Calculated properties

We ran PBEsol on Ru2CoSn in P4/mmm, tetragonal and found that its atomic volume is 14.2 A^3/atom.
We ran LDA on La2TiFeO6 in P4/mmm, tetragonal and found that its atomic volume is 11.1 A^3/atom.
When face-centered cubic Ag is calculated with LDA, the atomic volume is 16.0 A^3/atom. When it is measured, the volume is 17.06 Å³/atom (diffraction).
We ran PBEsol on TiVO4 in I-4m2, tetragonal and found that its atomic volume is 11.0 A^3/atom.